MS-PBEl run on Fe1 Sb1 V1 [P63/mmc], under uniaxial strain of +3% in the [1-100] direction, other dimensions fixed (remark: doubtful) finished: magnetic moment per atom = 0.54 μB/atom
rVV10 run on Al3 Ga1 Se8 [P1] finished: V/N = 26.5 Å³ per atom
HSE run on SiS2 (silicon disulfide) [Pna21], (001)-plane biaxial strain: -0.75% (remark: without LO-TO splitting) finished: top zone-centre optical mode = 584 cm^-1 [experimental value: unstrained SiS2 (bulk chain structure of edge-sharing tetrahedra, Ibam): highest zone-centre phonon = 630 cm⁻¹ (Raman)]
PET-OMat-S (machine-learned potential) run on In1 S1 Sc1 Se1 [R3m] finished: c44 = 12.06 GPa, Poisson's ratio (Voigt–Reuss–Hill average) = 0.271, longitudinal sound speed in the polycrystalline material = 3.604 km/s, transverse sound velocity v_t of the polycrystalline aggregate = 2.019 km/s, Debye temperature derived from elastic moduli = 230.3 K
GGA-PBEsol run on Al3 Co4 In3 Ni2 [I4/mmm] finished: V/N = 13.2 Å³ per atom
HSE06+D3(BJ) run on Zn6Te5S [Cm], +1% biaxial strain in the (001) plane finished: computed smallest valence-to-conduction band gap at the same k-point = 1.370 eV, strain energy = 1.752 meV/atom, half-trace of the in-plane stress tensor (compression negative) = 1.088 GPa
rev-vdW-DF2 run on Y4ZrCu [P4/mmm] (remark: doubtful: it includes the strain energy of another functional's geometry) finished: E_form = -0.04 eV/atom
TASK run on Ga2 N1 P1 [R3m], +2% uniaxial strain parallel to [1-100] finished: near-Fermi-level density of states (DOS, window half-width ≈ 0.2 eV) = 0.037 states/eV per atom
r²SCAN run on Cs1 Hg2 Rb1 S4 Tl2 [P2] finished: highest phonon frequency at q = 0 for the cell used in the calculation = 354.1 cm^-1
GGA-PBEsol run on kesterite-type CZTS, (001)-plane biaxial strain: +1.2% (remark: without LO-TO splitting) finished: top zone-centre optical mode = 334 cm^-1 [experimental value: unstrained Cu2ZnSnS4 (I-4): highest zone-centre phonon = 352 cm⁻¹ (single crystal, polarised Raman scattering)]
HSE run on Ge1 O8 Sc4 [C2/m] finished: computed bandgap = 5.18 eV
GFN1-xTB (tight binding) run on ScIn3N4 [P-43m] (remark: without LO-TO splitting) finished: top zone-centre optical mode = 581 cm^-1
r²SCAN run on C5 Ge1 Si4 [I-4] finished: lowest zone-center optical phonon frequency (negative if imaginary) = 287.2 cm^-1, average lattice thermal conductivity at 300 K = 164.1 W/m·K, phonon thermal conductivity κ_ph in the plane normal to c at 300 K = 168.4 W/m·K, isotopically pure lattice thermal conductivity κ_pure at 300 K, averaged over x, y and z = 198.6 W/m·K
r²SCAN run on S1 Te2 Zn3 [Imm2] (remark: doubtful) finished: hole effective mass (harmonic mean over directions) = 0.268 m₀
GGA-PBEsol run on Al1 C1 O1 Sc1 [P63mc], +0.8% uniaxial strain parallel to [1-100] finished: lowest zone-center optical phonon frequency (negative if imaginary) = 121.5 cm^-1, average lattice thermal conductivity at 300 K = 23.73 W/m·K, phonon thermal conductivity κ_ph in the plane normal to c at 300 K = 25.39 W/m·K, κ_ph ∥ c at 300 K = 20.41 W/m·K, isotopically pure lattice thermal conductivity κ_pure at 300 K, averaged over x, y and z = 23.75 W/m·K
HSE run on Si2 Ti1 Zr1 [P21/m] finished: lowest zone-center optical phonon frequency (negative if imaginary) = 163.3 cm^-1